First-principles data

## rhombohedral MnKCl3 (space group R-3c, No. 167)
r²SCAN+U results
magnetic moment: 0.00 μB per atom

## monoclinic Ag3CsSe2 (space group C2/m, No. 12)
r²SCAN+rVV10 results
E_f: -0.53 eV atom⁻¹

## orthorhombic FeScAs (space group Pnma, No. 62)
r2SCAN results
mass density: 6.11 g cm⁻³
decomposition energy (negative if stable): 178 meV per atom
crystal binding energy relative to isolated atoms: 4.74 eV atom⁻¹
DOS at EF: 0.23 per eV per atom

## Cr2V3I12 (space group C2/m)
r²SCAN+rVV10 results
calculated band-gap energy: 0.23 eV

## tetragonal Au4Mg5Sc (space group P4/m, No. 83)
r2SCAN results
magnetic moment: 0.00 μB per atom

## AgP2O6 (space group P2/m)
r2SCAN results
mass density: 3.15 g cm⁻³
crystal binding energy relative to isolated atoms: 4.74 eV atom⁻¹

## tetragonal UPSe (space group P4/nmm, No. 129)
PBE results
V/N: 20.9 A^3/atom
expt.: volume 21.30 Å³/atom (diffraction)

## triclinic Mg2P2O7·3H2O (space group P1, No. 1)
r2SCAN results
mass density: 2.72 g cm⁻³
decomposition energy (negative if stable): 50 meV per atom
crystal binding energy relative to isolated atoms: 4.59 eV atom⁻¹
expt.: Mg2P2O7(H2O)3 (amorphous): density 2.56 g/cm³